double perovskite CoCa2TeO6 / WC / maximum local spin moment: 2.502 Bohr magnetons [expt.: ordered moment = 2.37 μB (for Co, at 2.2 K, by neutron diffraction, on a powder)]
β-USi2 (P6/mmm), (11-20) surface, 4.0 Å film / PBEsol+SOC (remark: doubtful: differences from other cells or methods may come from unequal k-meshes, smearings or other settings) / maximum local spin moment: 1.553 Bohr magnetons / maximum absolute local orbital moment: 2.147 Bohr magnetons
Al5GaPAs5 (#146), neutral V(As) defect (site 1 of 3), 24-atom cell / r2SCAN / maximum local spin moment: 0.079 Bohr magnetons
potassium nickel chloride (KNiCl3) (#12) / r2SCAN (remark: doubtful: the run may have ended in a false, metastable or unconverged electronic or spin state) / maximum local spin moment: 1.468 Bohr magnetons
lead manganese bromide (PbMnBr4) (#10), two-dimensional (2D) nanosheet, 2 layers / LDA / maximum local spin moment: 4.339 Bohr magnetons
Nb2MnS4Se2 (#156) / HSE12 (remark: not the ground state) / maximum local spin moment: 3.918 Bohr magnetons
cubic perovskite VCsF3 / r2SCAN+D3(BJ) / maximum local spin moment: 2.455 Bohr magnetons
gallium aluminum arsenide (GaAl3As4) (#160), Pb(Al) defect (site 4 of 6), 1 in 18 / MN15 / maximum local spin moment: 0.099 Bohr magnetons
Ba3SSe2 (#15), Sb(S) defect, 1 in 6 / HSE06 (remark: doubtful: two programs disagree under PBEsol) / maximum local spin moment: 0.588 Bohr magnetons
sodium chromium fluoride (Na2CrF4) (#14), (010) surface plane, 14.0 Å film / PBEsol+SOC / maximum local spin moment: 3.640 Bohr magnetons / maximum absolute local orbital moment: 0.031 Bohr magnetons
NiBiO4 (I41md), (110) surface, 9.5 Å film / r2SCAN / maximum local spin moment: 0.979 Bohr magnetons
cesium chromium telluride (CsCrTe2) (#166), (11-20) surface plane, 8.3 Å film / LDA / maximum local spin moment: 3.713 Bohr magnetons
VTaO4 (C2/m) / r2SCAN+rVV10 / maximum local spin moment: 1.558 Bohr magnetons
fergusonite NbDyO4 / r2SCAN / maximum local spin moment: 4.926 Bohr magnetons
gadolinium niobium oxide (GdNbO4) (#13) / PBEsol / maximum local spin moment: 6.783 Bohr magnetons
strontium vanadium oxide (SrV3O7) (#59) / r2SCAN / maximum local spin moment: 0.779 Bohr magnetons